DFT results

| Compound | Space group | measured | Functional | Calculated band gap [eV] |
|---|---|---|---|---|
| Cu2CdGeSe3S | Cm, No. 8 | - | DFT-HSE06 | 1.02 |
| Sb2Se2S | Pnma | Sb2Se2S (alloy, Pnma): band gap 1.25 eV (nanostructure, optical absorption) | r²SCAN+rVV10 | 1.07 |